Q: What does r2SCAN give for the (0001) surface of Fe2Ir3 [R-3m] (10.6 Å film)?
A: The work function is 5.24 eV.

Task: estimate the r2SCAN+SOC result for MgPtCuIn [F-43m].
Answer: energy of formation -0.43 eV per atom

Q: What does r2SCAN give for Ba<sub>2</sub>Pd<sub>3</sub>AuIn<sub>4</sub> [C222]?
A: The density of states within about 0.4 eV of the Fermi level is 0.533 states/eV per atom.

Task: estimate the HISS result for a (100) slab of Y<sub>2</sub>Pd<sub>2</sub>Ga [P4/mbm] (t<sub>film</sub> = 11.2 Å).
Answer: work function 3.13 eV

Task: estimate the TM result for ScAlV<sub>2</sub>O<sub>8</sub> [I-4m2].
Answer: volume 11.0 Å³ per atom

Task: estimate the r2SCAN+D3(BJ) result for a neutral Ga interstitial in Ga2Al2AsSb3 [Cm] (48-atom cell, from the pure elements) (remark: doubtful: it includes the strain energy of another functional's geometry).
Answer: defect formation energy 1.80 eV

Q: What does PBEsol+SOC give for Se-site P (P<sub>Se</sub>) (site 3 of 4) in Hf<sub>3</sub>VS<sub>4</sub>Se<sub>4</sub> [Pm] (with 25% phosphorus)?
A: The density of states within about 0.4 eV of the Fermi level is 0.294 states/eV per atom, the net spin moment of the cell is 0.166 μB, the largest spin moment on one atom is 0.205 μB and the largest orbital moment on one atom, in size is 0.001 μB.

Task: estimate the PBEsol result for a neutral Sb-on-Mn antisite (next to 2 Mn, 3 Sb and 3 Sn) in Mn4SnSb3 [P-6m2] (32-atom cell).
Answer: density of states within about 0.4 eV of the Fermi level 0.823 states/eV per atom, spin polarisation near the Fermi level -37.11 %, net spin moment of the cell 40.71 μB and largest spin moment on one atom 3.104 μB

Task: estimate the r2SCAN result for a (010) slab of zinc diphosphide (ZnP<sub>2</sub>) [Pna2<sub>1</sub>] (t<sub>film</sub> = 5.1 Å) (remark: doubtful).
Answer: work function 5.00 eV

Task: estimate the AM05 result for Ba<sub>5</sub>Sr<sub>2</sub>Au<sub>2</sub> [P-3m1] (remark: doubtful: it includes the strain energy of another functional's geometry).
Answer: energy of formation -0.09 eV per atom

Q: What does SOGGA11 give for Se substituting for Te in ZrTe [P-6m2] (1 in 18)?
A: The density of states within about 0.4 eV of the Fermi level is 0.314 states/eV per atom.

Task: estimate the optB88-vdW result for Ge-site Mn (Mn<sub>Ge</sub>) in chalcopyrite zinc germanium arsenide [I-42d] (1/8 substitution).
Answer: net spin moment of the cell 3 μB and largest spin moment on one atom 3.566 μB

Q: What does Stillinger-Weber (force field) give for ordered Hg<sub>0.75</sub>Zn<sub>0.25</sub>Te [I-42m]?
A: The bulk modulus is 45 GPa.

Task: estimate the optB88-vdW result for Mg-site Lu (Lu<sub>Mg</sub>) in chalcopyrite magnesium silicon arsenide (1/16 substitution).
Answer: computed widest gap near the Fermi level 1.417 eV and computed gap between filled and empty levels 0.000 eV
Experiment gives undoped MgSiAs2 (I-42d) a band gap of 1.83 eV.

Q: What does r2SCAN give for a neutral Sn monovacancy (V<sub>Sn</sub>) (site 2 of 3) in ordered Sn<sub>0.25</sub>Si<sub>0.75</sub> [P3m1] (36-atom supercell, Si-rich conditions)?
A: The defect formation energy is 3.39 eV.

Q: What does MACE-MPA-0+D3(BJ) (machine-learned potential) give for Bi substituting for Se in MgHgZn2Se4 [I-42m] (1 in 16)?
A: The substitution energy is 2.32 eV.